Crystal & Space group & Theory & Result & experimental value \\
\hline
Cs2SiF6:Mn⁴⁺ at 7 GPa & - & VASP and PySCF (embedded CASSCF) & E(²E_g) 2.641 eV; Stokes shift of the ⁴T_2 band 0.374 eV; emission photon energy 2.308 eV & - \\
SnThBr6 & R-3, #148 & r²SCAN+rVV10 & mass density 4.93 g/cc; cohesive energy 3.83 eV/atom & - \\
BeHgGeS4 (001) surface & I-4, #82 & r2SCAN & semi-local DFT ionization potential (IP) 6.77 eV; E_vac − E_CBM (semilocal DFT) 4.77 eV & - \\
rock-salt zirconium carbide (100) surface & Fm-3m, #225 & r²SCAN+rVV10 & E_vac − E_F 4.2 eV & ZrC (Fm-3m): work function 3.5 eV \\